Computed values

When Bi2ScYO8 (#3) is calculated with PBEsol (remark: doubtful), the average high-frequency dielectric constant is 6.143 and the n∞ (orientational average) is 2.478. We ran LDA on potassium sodium niobate (#6) ((001) biaxial strain, ε = -2.25%) and found that its average high-frequency dielectric constant is 5.285 and its n∞ (orientational average) is 2.299. Experimentally, Na0.5K0.5NbO3 (alloy, Amm2) has a refractive index of 2.23 (film, at 670 nm, along c, 298 K, approximate value, waveguide refractometry). Experimentally, unstrained KNaNb2O6 (alloy, Amm2) has an electronic permittivity of 4.8 (99% dense, 295 K, oscillator fit to infrared reflectivity and THz spectra). We ran r2SCAN+D3(BJ) on indium monotelluride (#166) (remark: doubtful) and found that its average high-frequency dielectric constant is 8.450, its average lattice thermal conductivity at 300 K is 5.374 W m-1 K-1, its κL (⊥ c, 300 K) is 7.430 W m-1 K-1, its κph ∥ c at 300 K is 1.260 W m-1 K-1, its average lattice thermal conductivity of the isotopically pure crystal at 300 K is 5.449 W m-1 K-1 and its n∞ (orientational average) is 2.907. As measured, InTe (I4/mcm) has a thermal conductivity of 1 W/(m K) (300 K) and a thermal conductivity of 1.2 W/(m K) (single crystal, along c, 300 K, less the electrons' part, PPMS thermal transport option). We ran r2SCAN on CuYO2 (#12) and found that its average high-frequency dielectric constant is 4.633 and its n∞ (orientational average) is 2.152.